Computed values

When Ni2AlAs (No. 31) ((001) in-plane biaxial strain of +1.6%) is calculated with DFT-LDA, the mean atomic volume is 12.7 Å3/atom.
We ran DFT-LDA on cupric oxide (No. 129) and found that its mean atomic volume is 10.5 Å3/atom. As measured, CuO (C2/c) has a volume of 10.13 Å³/atom (diffraction).
When titanium orthosilicate (No. 113) is calculated with GW (G0W0@PBEsol), the calculated lowest direct bandgap is 3.421 eV.
When Ga3P2As (No. 156) (under 6 GPa pressure) is calculated with GGA-PBEsol, the εs is 12.6.
When TiNiSi3 (No. 65) is calculated with GGA-PBE, the maximum local spin moment is 0.000 μ_B.
When a 2D form of WSSe (uniaxial Δa/a0 = +4% at fixed transverse dimensions, with a the shortest lattice vector) is calculated with r²SCAN, the harmonic mean of the directional hole effective masses is 1.724 m₀, the elastic strain energy is 19.29 meV/atom and the σ2D (uniaxial, tensile positive) is 4.899 N/m.
We ran DFT-LDA on CdI2-type MgI2 (P-3m1) (+1.12% shear strain between [1-100] and [11-20]) and found that its calculated bandgap energy is 3.28 eV.
When zinc blende aluminum phosphide (No. 216) is calculated with GGA-PBE, the mean atomic volume is 20.9 Å3/atom.
When manganese disilicide (No. 139) is calculated with DFT-LDA, the minimum optical phonon frequency ω_min at the Γ point (imaginary modes negative) is 281.9 1/cm.
When YScSi2O7 (C2) is calculated with HSE03, the calculated lowest direct bandgap is 6.509 eV.
When AlBN2 (R3m) (-0.5% uniaxial strain along [0001]) is calculated with PBEsol+D3(BJ), the mean electronic dielectric constant ε∞ is 4.871, the static refractive index n(0) averaged over directions is 2.207 and the refractive index difference ne − no is -0.021.
When MgCdSSe (No. 156) is calculated with GW (G0W0@PBE), the calculated bandgap energy is 2.33 eV.
When Hf6VSiC4 (No. 187) is calculated with r²SCAN, the net spin moment is 0.12 Bohr magnetons per atom.
We ran GGA-PBEsol on GaB5P3As3 (P3m1) (+1.5% uniaxial strain along [0001]) and found that its mean atomic volume is 13.9 Å3/atom.
We ran MS2 on Fe2Co3Ni3 (P4mm) and found that its mean density of states in a window of roughly ±0.2 eV centred on EF is 0.588 states/eV per atom, its spin polarization ratio near the Fermi energy is -50.09 % and its maximum local spin moment is 2.900 μ_B.
When FeNi2Ge (No. 123) ((001)-plane biaxial strain: +2%, cell clamped out of plane) is calculated with GGA-PBE (remark: not the ground state), the mean density of states in a window of roughly ±0.2 eV centred on EF is 0.842 states/eV per atom, the ⟨vF⟩ is 2.206 10⁵ m/s, the spin polarization ratio near the Fermi energy is -44.46 %, the maximum local spin moment is 2.310 μ_B, the elastic strain energy is 10.60 meV/atom and the average in-plane stress (tensile positive) is 7.027 GPa.
When SiGe (I212121) is calculated with r²SCAN, the calculated lowest direct bandgap is 0.902 eV.
When ZnPbSSe (No. 156) (under 1.5 GPa pressure) is calculated with HSE06@PBE, the calculated bandgap energy is 1.35 eV.
When FePb2TaO6 (No. 225) (-1% [001] uniaxial strain) is calculated with GGA-PBE (remark: not the ground state), the mean atomic volume is 12.6 Å3/atom.
We ran GGA-PBEsol on WTi3O8 (No. 12) ((001) in-plane biaxial strain of +1%) (remark: doubtful) and found that its elastic strain energy is 1.747 meV/atom and its average in-plane stress (tensile positive) is 2.913 GPa.
When KLaZr2O6 (No. 225) is calculated with GGA-PBEsol (remark: doubtful), the harmonic mean of the directional hole effective masses is 1.348 m₀.
We ran SevenNet-0 (machine-learned potential) on Si2GeSn (No. 156) ((0001) in-plane biaxial strain of -2%) and found that its elastic strain energy is 6.920 meV/atom and its average in-plane stress (tensile positive) is -2.329 GPa.
When ZrTaSiGe (No. 25) is calculated with PET-OMat-S (machine-learned potential), the formation enthalpy is -0.34 eV atom⁻¹.
We ran GGA-PBE on hafnia (No. 137) (under 20 GPa pressure) and found that its εs is 28.8. When HfO2 (phase not stated) is measured, the static permittivity is 25 (gate dielectric).